Q: What does DFT-PBEsol give for Li3AgF4 (Im-3m)?
A: The volume is 10.2 Å³/atom.

Task: estimate the rev-vdW-DF2 result for Se2S (C2).
Answer: volume 24.5 Å³/atom

Q: What does DFT-PBE give for Lu2YN3 (Immm)?
A: The volume is 13.9 Å³/atom.

Q: What does DFT-PBEsol give for Co3Cu (C2/m)?
A: The volume is 10.6 Å³/atom.

Q: What does DFT-PBE give for KAg3 (Pm-3m)?
A: The volume is 23.2 Å³/atom.

Q: What does PBE+D3(BJ) give for γ-GaSe (R3m)?
A: The volume is 24.5 Å³/atom.
Experiment gives GaSe (P63/mmc) a volume of 24.24 Å³/atom (diffraction).

Q: What does DFT-PBEsol give for BaSrTiMnO6 (Pmmm)?
A: The volume is 11.7 Å³/atom.

Q: What does PET-OMat-S+D3(BJ) (machine-learned potential) give for NiBr2 (R-3m)?
A: The volume is 22.9 Å³/atom.
Measurements on it find a volume of 24.21 Å³/atom (diffraction).

Task: estimate the PBE+D3 result for Ba2OI2 (Ibam).
Answer: volume 35.2 Å³/atom

Q: What does DFT-PBEsol give for In2Te5 (I4/m)?
A: The volume is 33.2 Å³/atom.
Experiment gives In2Te5 (C2/c) a volume of 35.19 Å³/atom (diffraction).

Task: estimate the rev-vdW-DF2 result for ZrSnS4 (P2/m).
Answer: volume 22.9 Å³/atom

Task: estimate the DFT-PBEsol result for ordered Ta0.2Nb0.8Ru (C2/m).
Answer: volume 15.5 Å³/atom